- WTiV<sub>2</sub>O<sub>8</sub> [C2/m, no. 12]: PET-OMat-S (machine-learned potential) lowest optical phonon at the zone centre (negative if imaginary) 38.75 cm⁻¹
- LuCoB4 [Pbam]: DFT (PBE) net magnetic moment 0.00 μB/atom
- molybdenum(IV) selenide, 2D sheet, uniaxial strain of +2.4% in the sheet plane, transverse to the shortest primitive vector: DFT-LDA ionization energy 5.45 eV
- TaSi<sub>4</sub>C<sub>2</sub>Ge<sub>3</sub> [R3m, no. 160]: rev-vdW-DF2 computed band gap 0.00 eV
- CdHgZn<sub>2</sub>S<sub>4</sub> [P3m1, no. 156], P3m1 chemical order, 20% hetero-pairs: r2SCAN meta-GGA lattice constant a 3.967 Å, lattice constant c 13.24 Å, density 5.266 g/cm³, mean distance to the nearest neighbour 2.408 Å
- PbSnSbBi [R3m], at 1.5 GPa: DFT (PBE) (remark: doubtful) mean distance to the nearest neighbour 3.127 Å, shortest distance from Bi to its first shell of neighbours 3.202 Å
- SnGaSbSe<sub>4</sub>, 2D sheet: DFT (PBE) (remark: doubtful) ionization energy 4.94 eV
- ordered GaSe<sub>0.875</sub>S<sub>0.125</sub> [Cm, no. 8]: PBE+D3(BJ) hole mass (harmonic mean over directions) 0.237 m_e
- ZrOs<sub>2</sub> [P6<sub>3</sub>/mmc, no. 194], pressurized to 4.5 GPa: LDA (VWN) density of states within about 0.4 eV of the Fermi level 0.904 states/eV per atom
- PdZn<sub>3</sub> [P-6m2, no. 187]: WC density of states within about 0.2 eV of the Fermi level 0.319 states/eV per atom, mean Fermi velocity 7.969 10⁵ m/s
- ordered Si<sub>0.5</sub>Sn<sub>0.5</sub> [R3m, no. 160]: DFT (PBEsol) formation energy 0.15 eV/atom
- CuInW<sub>2</sub>O<sub>8</sub> [C2/c, no. 15], biaxial ε<sub>∥</sub> = -2.4%, (100) plane: DFT (PBEsol) longest distance from In to its first shell of neighbours 2.224 Å, strain normal to the (100) plane 2.565 %
- Cs<sub>2</sub>PdC<sub>2</sub> [P-3m1, no. 164]: DFT-LDA density 4.902 g/cm³, mean distance to the nearest neighbour 2.178 Å, lattice constant a 5.458 Å, lattice constant c 5.203 Å, mean distance from the Cs site to its 12 nearest neighbours 3.557 Å; vs lab value: a = 5.633 Å (X-ray powder diffraction)
- ordered Ge<sub>0.125</sub>Si<sub>0.875</sub> [Pm, no. 6], +2.4% uniaxial deformation along [001], cell otherwise fixed: DFT (PBEsol) (remark: without LO-TO splitting) highest zone-center phonon frequency 488 cm-1
- Ga2InN3 [R3], -0.8% uniaxial strain along [0001]: r2SCAN meta-GGA mean electron effective mass 0.12 m_e
- ordered Ta<sub>0.5</sub>Nb<sub>0.5</sub>N [Imm2, no. 44]: DFT (PBEsol) bulk modulus 350 GPa